{"compound": "Sn2Se3Te", "space_group": "Pmn21", "system": "sheet, 2 layers", "method": "HSE12s", "calculated lowest direct bandgap [eV]": 0.490}
{"compound": "ordered In0.8Ga0.2As", "space_group": "I-4, tetragonal", "system": "(100)-oriented surface, 14.2 Å film", "expt.": "In0.8Ga0.2As (alloy, F-43m): band gap = 0.51 eV (film, 300 K, direct; epitaxial single crystal on (100) GaAs, n = 1e17-1e18 cm-3, electroreflectance)", "method": "HSEsol", "calculated lowest direct bandgap [eV]": 1.355}
{"compound": "InGaSTe", "space_group": "P-3m1, trigonal", "method": "HSE06+D3", "calculated lowest direct bandgap [eV]": 0.576}
{"compound": "SrCuBi", "space_group": "P63/mmc", "method": "HSE12", "calculated lowest direct bandgap [eV]": 0.485}
{"compound": "Mg2Cd3S3Se2", "space_group": "R3m, rhombohedral", "method": "HSE06", "calculated lowest direct bandgap [eV]": 1.912}
{"compound": "Cd4HgSTe4", "space_group": "R3m", "method": "HSE06", "calculated lowest direct bandgap [eV]": 0.724}
{"compound": "GaVO4", "space_group": "Cmcm, orthorhombic", "system": "(110)-oriented surface, 4.6 Å film", "method": "PBEsol", "calculated lowest direct bandgap [eV]": 2.278}
{"compound": "Rb2GeClBr3", "space_group": "Immm, orthorhombic", "system": "(100)-oriented surface, 10.3 Å film", "method": "HSE06", "calculated lowest direct bandgap [eV]": 2.215}
{"compound": "Cs4RbCuSb2", "space_group": "R-3m", "method": "HSE06", "calculated lowest direct bandgap [eV]": 1.575}
{"compound": "ordered TlBr0.8I0.2", "space_group": "C2/m, monoclinic", "system": "(110)-oriented surface, 8.9 Å film", "method": "HSEsol", "calculated lowest direct bandgap [eV]": 3.439}
{"compound": "BeZn4S3Te2", "space_group": "R3m, rhombohedral", "system": "(11-20)-oriented surface, 7.9 Å film", "method": "HSE12s", "calculated lowest direct bandgap [eV]": 2.855}
{"compound": "MgCd2S3", "space_group": "Immm", "method": "HSE06", "calculated lowest direct bandgap [eV]": 1.710}
{"compound": "SnGeBi4Te8", "space_group": "Cm, monoclinic", "method": "HSE06@PBE", "calculated lowest direct bandgap [eV]": 0.283}
{"compound": "GaAl2N3", "system": "(010) slab, about 14 Å thick ({110} on the underlying cubic axes)", "method": "HSE06", "calculated lowest direct bandgap [eV]": 3.752}
{"compound": "CaLa2HfO6", "space_group": "P21/c, monoclinic", "system": "(010)-oriented surface, 9.0 Å film", "method": "HISS+SOC", "calculated lowest direct bandgap [eV]": 5.162}
{"compound": "SrTaF7", "space_group": "P21/m", "system": "(010) surface, 3.6 Å film", "method": "HSE06", "calculated lowest direct bandgap [eV]": 8.190}
{"compound": "CsBr2", "space_group": "I4/mmm, tetragonal", "system": "(110)-oriented surface, 3.4 Å film", "method": "WC", "calculated lowest direct bandgap [eV]": 2.186}
{"compound": "PbO", "space_group": "P212121", "system": "(010) surface, 8.2 Å film", "expt.": "bulk PbO (P4/nmm): smallest direct gap = 2.84 eV (300 K, optical absorption)", "method": "HISS", "calculated lowest direct bandgap [eV]": 3.420}
{"compound": "CuAlSTe", "space_group": "Cc, monoclinic", "method": "GW (G0W0@r2SCAN)", "calculated lowest direct bandgap [eV]": 2.288}
{"compound": "Zn2Ge3O8", "system": "(100) slab, about 10 Å thick (on the ordered crystal's own axes), with Mg for the outermost Zn", "method": "HSE12s", "calculated lowest direct bandgap [eV]": 4.972}
{"compound": "Ag3PSe4", "space_group": "Pmn21, orthorhombic", "system": "(100)-oriented surface, 15.7 Å film", "method": "r2SCAN", "calculated lowest direct bandgap [eV]": 1.330}
{"compound": "Sc2AlNbO7", "space_group": "Cm, monoclinic", "system": "(010)-oriented surface, 13.3 Å film", "method": "vdW-DF3-opt1", "calculated lowest direct bandgap [eV]": 3.769}
{"compound": "Cu2TeSe3", "space_group": "Cc", "method": "HSE06", "calculated lowest direct bandgap [eV]": 1.745}
{"compound": "ordered Mg0.5Cd0.5Se", "space_group": "Cm, monoclinic", "system": "(010)-oriented surface, 6.4 Å film", "method": "LDA", "calculated lowest direct bandgap [eV]": 2.095}